DFT results

At the the study of a defect (r2SCAN, against HSE06's band edges, with one trapped carrier's self-interaction removed) level, the point defect Pb_Bi in Bi2MgO4 (P42/mbc, No. 135) shows an E_form (mid-gap Fermi level, growth conditions favoring the defect) of 0.54 eV and an acceptor PL peak energy of 1.40 eV. According to r2SCAN+rVV10, a (321)-oriented CdSb2 surface (I4122, No. 98) (remark: may be polar) has a surface formation energy of 0.56 J/m^2. According to DFT-HSE06, Li10BaLa4Al4SiO20 (Cm, No. 8) has an atomic volume of 11.4 Å3/atom. At the DFT-r2SCAN level, RbKSe (F-43m, No. 216) shows a net magnetization of 0.00 Bohr magnetons per atom. At the r2SCAN+U level, ordered Cs0.5Li0.5Ni3SbO6 (C2/m, No. 12) shows an atomic volume of 13.0 Å3/atom. At the PBEsol ΔSCF, scaled to measurement level, Cs3CaH5 (Immm, No. 71) shows an estimated position of the lowest-energy 4f–5d absorption of trivalent cerium of 2.28 eV. According to r2SCAN+rVV10, the (0001) surface of ThNF (R-3m) has a surface formation energy of 0.61 J/m^2. At the DFT-HSE06 level, Li4Ba6Sr6Ag2Sc6Hf3O24Te6 (Immm, No. 71) shows a calculated energy gap including spin-orbit interaction of 2.84 eV. At the DFT-r2SCAN level, HfAl2Ge2 (P-3m1) shows a volumetric mass density of 6.72 g/cm3, a decomposition energy (negative if stable) of 187 meV atom⁻¹, an energy of cohesion of 4.42 eV per atom and an electronic DOS g(EF) of 0.19 per eV per atom. According to DFT-r2SCAN, a (30-31)-oriented PaNi5 surface (P6/mmm, No. 191) has a vacuum work function of 4.25 eV. According to DFT-r2SCAN, a (11-20)-oriented Mg2Pd4InSn surface (R-3m, No. 166) has a surface formation energy of 1.05 J/m^2. At the DFT-r2SCAN level, Al3GeSe2 (P31m, No. 157) shows a heat of formation of -0.49 eV per atom.